Formula, Symmetry, Case, observed, Functional, Remark, Result
cubic Cu₃AsS₄, P4̄3m, uniaxial strain ε = +1% along [001], "unstrained Cu3AsS4 (enargite, Pmn21): density = 4.4 g/cm³ (X-ray cell)", DFT (r2SCAN), -, density 4.487 g/cm³; mean distance to the nearest neighbour 2.275 Å; shortest distance from S to its first shell of neighbours 2.270 Å; longest distance from S to its first shell of neighbours 2.299 Å; mean transverse strain -0.379 %
monoclinic Pt₇Ni₃, C2/m, treated as non-magnetic, -, DFT (r2SCAN), -, volume 14.0 Å³ per atom
monoclinic LiScZrCoCu₂Al₃, Pm, -, -, DFT (r2SCAN), -, bulk modulus 98 GPa
Fe2Se3, R-3, on the lattice of Fe2S3, -, hybrid DFT (HSE06), -, density of states within about 0.2 eV of the Fermi level 0.348 states/eV per atom
AgCu2O4, Imma, -1% biaxial strain in the (010) plane, -, DFT (PBEsol), -, volume 12.3 Å³ per atom
orthorhombic NbCrMo₄, Cmmm, -, -, WC, -, density of states within about 0.2 eV of the Fermi level 0.585 states/eV per atom
tetragonal Ca₂FeMoO₆, I4/m, constrained to the Sr₂FeMoO₆ lattice, "unstrained Ca2FeMoO6 (P21/c): ordered moment = 4 μB (for Fe, neutron diffraction)", DFT (PBEsol), -, density of states within about 0.2 eV of the Fermi level 0.218 states/eV per atom; spin polarisation near the Fermi level -100 %; largest spin moment on one atom 3.697 μB
trigonal PtCoCu₂Al₆, P3m1, -, -, MACE-MPA-0 (machine-learned potential), -, energy of formation -0.50 eV per atom
beta-cristobalite-type GeO₂, I4̄2d, -, "GeO2 (P42/mnm): electronic permittivity = 4.4 (along c); GeO2 (hexagonal, P3121): size of the birefringence = 0.04; GeO2 (quartz, P3121): refractive index = 1.735", DFT (PBEsol), -, lowest optical phonon at the zone centre (negative if imaginary) 140.3 cm⁻¹; mean electronic relative permittivity 2.793; long-wavelength refractive index (mean over directions) 1.671; birefringence (extraordinary less ordinary index) 0.013
tetragonal Rh₃Ni₃Ru₂Al₈, P4/mmm, "+1% biaxial strain in (001), no Poisson relaxation", -, DFT (r2SCAN), -, mean distance to the nearest neighbour 2.558 Å; shortest distance from Ni to its first shell of neighbours 2.551 Å; longest distance from Ni to its first shell of neighbours 2.559 Å
Ta2MnCuPt12, I4/mmm, "+1% biaxial strain in the (001) plane, other dimensions held", -, DFT (r2SCAN), -, density of states within about 0.4 eV of the Fermi level 0.585 states/eV per atom; spin polarisation near the Fermi level 4.54 %; largest spin moment on one atom 4.179 μB
MgCu2O3, Cmmm, -, -, hybrid DFT (HSE06), -, density of states within about 0.2 eV of the Fermi level 0.280 states/eV per atom
tetragonal Ti₂Pt₂InSb, I4̄2d, -, -, MACE-MPA-0 (machine-learned potential), -, shear modulus (Hill average) 47.66 GPa; Young's modulus (Hill average) 126.9 GPa; elastic constant C11 174.4 GPa; elastic constant C12 101.8 GPa; elastic constant C13 98.38 GPa; elastic constant C33 180.7 GPa
cubic Sr₄Te₃S, Pm3̄m, -, -, DFT (PBEsol), -, calculated band gap 1.67 eV
tetragonal Fe₅PbAl₄, P4/mmm, -, -, DFT (PBEsol), -, density of states within about 0.2 eV of the Fermi level 1.127 states/eV per atom; spin polarisation near the Fermi level -72.61 %; largest spin moment on one atom 2.214 μB; orbital moment of the most magnetic element 0.069 μB
orthorhombic CrCl₂, Cmc2₁, -, -, HSE06+D3, not the ground state, calculated band gap 3.34 eV